First-principles data

ordered BaAs0.25P2.75 (space group P1) was studied in TM, where its average volume per atom equals 24.8 Å³/atom.
SrTiF6 (space group R-3m) (-0.75% biaxial strain in the (0001) plane) was studied in PBEsol, where its average volume per atom equals 12.7 Å³/atom.
Within r²SCAN, Ba4 Mg1 Se5 (space group R-3m) is found to have an average volume per atom of 33.1 Å³/atom.
Pt1 S5 Se5 Ti4 (space group P3m1) was studied in rVV10, where its average volume per atom equals 21.1 Å³/atom.
Ag1 Al2 Au2 Mg1 (space group P-3m1) was studied in SevenNet-l3i5 (machine-learned potential), where its average volume per atom equals 17.3 Å³/atom.
ordered Ba2ZnSb0.5As0.5Bi (space group Cm) was studied in r²SCAN+D3(BJ)-ATM, where its average volume per atom equals 36.4 Å³/atom.
Within PBEsol, Ag1 As2 In3 Se2 (space group P-4m2) is found to have an average volume per atom of 27.8 Å³/atom.
Within r²SCAN, ordered In0.2Ga0.8P0.6Sb0.4 (space group R3m) ((0001) biaxial strain, ε = +3%) is found to have an average volume per atom of 25.9 Å³/atom.
Within TM, NiB (space group Cmcm) is found to have an average volume per atom of 7.8 Å³/atom. As measured, it has a volume of 8.02 Å³/atom (diffraction).
Within r²SCAN, Be1 Hg2 Se1 Te2 (space group Imm2) (at 3 GPa) is found to have an average volume per atom of 27.2 Å³/atom.
Within PBEsol, Al1 La2 Mg1 (space group Fm-3m) is found to have an average volume per atom of 27.8 Å³/atom.
Ir2 Mg1 Sn2 (space group P-3m1) was studied in HSE06, where its average volume per atom equals 18.6 Å³/atom.
Within PBEsol, Ga5 Ti2 Zn1 (space group Cmmm) is found to have an average volume per atom of 15.2 Å³/atom.
As1 Ga6 N1 P4 (space group P3m1) was studied in LC-ωPBE, where its average volume per atom equals 18.3 Å³/atom.
ordered Mg0.25Cd0.25Zn0.5 (space group I4/mmm) was studied in r²SCAN, where its average volume per atom equals 17.6 Å³/atom.
Ag3 Ca1 Si2 (space group Cmmm) was studied in HSE06, where its average volume per atom equals 19.0 Å³/atom.
Within PBEsol, Ba2 Mn1 O6 Ti1 (space group Fm-3m) (remark: not the ground state) is found to have an average volume per atom of 12.0 Å³/atom.
Within optB88-vdW, Mo1 Pt1 W2 (space group Pmmm) is found to have an average volume per atom of 16.0 Å³/atom.
Within r²SCAN, ordered Sr2MgSb1.5As0.5 (space group Cm) is found to have an average volume per atom of 33.0 Å³/atom.
Within SCAN+rVV10, Sn2SeS3 (space group R-3m) is found to have an average volume per atom of 24.3 Å³/atom.
r-boron nitride (space group R3m) (+1.5% axial strain in the [11-20] direction) was studied in r²SCAN+rVV10, where its average volume per atom equals 8.9 Å³/atom. Measurements on unstrained BN (F-43m) find a volume of 5.91 Å³/atom (diffraction).
C2 Ga1 Sc4 Zn1 Zr2 (space group I4/mmm) was studied in HSE06, where its average volume per atom equals 17.9 Å³/atom.
Within HSE06, Cd3 O5 Sr2 (space group Cmmm) is found to have an average volume per atom of 16.0 Å³/atom.
Pb3HgSe4 (space group P4/mmm) was studied in MS-B86bl, where its average volume per atom equals 28.2 Å³/atom.